GGA-PBEsol gives the (110) facet of orthorhombic Ca-Pd compound Ca2Pd3 [Cmce] (9.4 Å film) a surface energy of 1.3 J/m2.
LDA predicts that a film, in (11-20) orientation, of HgZn2S3 (mercury zinc sulfide) (about 8 Å thick (on the ordered crystal's own axes)) has an electron affinity of 4.3 eV.
HSE predicts that Pd-site Ag (AgPd) (12-fold site) in monoclinic SrPd3Si (strontium palladium silicide) [C2/m] (1 in 18) has a substitution energy of 1.2 eV.
LDA gives a film, in (10-10) orientation, of RbVBr3 (rubidium vanadium bromide) (about 13 Å thick, with Cs for the outermost Rb) a density of states within about 0.2 eV of the Fermi level of 0.260 states/eV per atom, a spin polarisation near the Fermi level of 32.21 % and a largest spin moment on one atom of 2.750 μB.
PET-OMat-S (machine-learned potential) gives tetragonal Pt-Ga compound Pt3Ga [I4/mcm] a volume of 15 Å³/atom. Measurements on Pt3Ga (P4/mbm) find a volume of 14.76 Å³/atom (diffraction).
r²SCAN predicts that neutral antisite Pd on the Ni sublattice (PdNi) in rhombohedral Sr-Pd-Ni-Zn compound SrPdNiZn [R3m] (32-atom cell) has a density of states within about 0.4 eV of the Fermi level of 0.465 states/eV per atom.
HSEsol gives a film, in (010) orientation, of In5P4Sb (about 11 Å thick ({110} on the underlying cubic axes)) an electron affinity of 4.1 eV.
rev-vdW-DF2 predicts that a 2D slab of monoclinic Nb7S12 (niobium sulfide) [C2/m] (2 layers) has a work function of 6.2 eV.
HSE gives the (110) facet of tetragonal Ta-Pt compound TaPt8 [I4/mmm] (17.7 Å film) a calculated band gap of 0.0 eV.
DD-RSH-CAM predicts that Al-site Zn (ZnAl) in orthorhombic AlAgSSe [I212121] (1 in 8) has a calculated gap between filled and empty levels of 0.000 eV.
r²SCAN gives Al-site Ga (GaAl) (site 4 of 4) in tetragonal Pt-Ni-Al compound Pt3Ni4Al7 [P4/mmm] (14.3% Ga) a density of states within about 0.4 eV of the Fermi level of 0.398 states/eV per atom.
SevenNet-l3i5 (machine-learned potential) gives tetragonal Ba2InO4 (barium indium oxide) [I4/mmm] a lowest optical phonon at the zone centre (negative if imaginary) of 65.04 cm⁻¹.
HSE predicts that a neutral Sb vacancy defect (VSb) (4-fold site) in tetragonal BaCu2Sb2 (barium copper antimonide) [P4/nmm] (30-atom cell) has a density of states within about 0.4 eV of the Fermi level of 0.244 states/eV per atom.
r²SCAN predicts that Hf-site W (WHf) in hexagonal Ca-Hf-Ir compound Ca2HfIr3 [P63/mmc] (25% W) has a density of states within about 0.4 eV of the Fermi level of 0.594 states/eV per atom.
GGA-PBEsol predicts that monoclinic AgNa3Ra2Si2S8 [P2] has a mean electron mass of 0.27 m_e.
r²SCAN predicts that a neutral O vacancy defect (VO) (site 1 of 3) in monoclinic Na4FeO3 (sodium iron oxide) [Cc] (32-atom cell) has a net spin moment of the cell of 16 μB and a largest spin moment on one atom of 3.328 μB.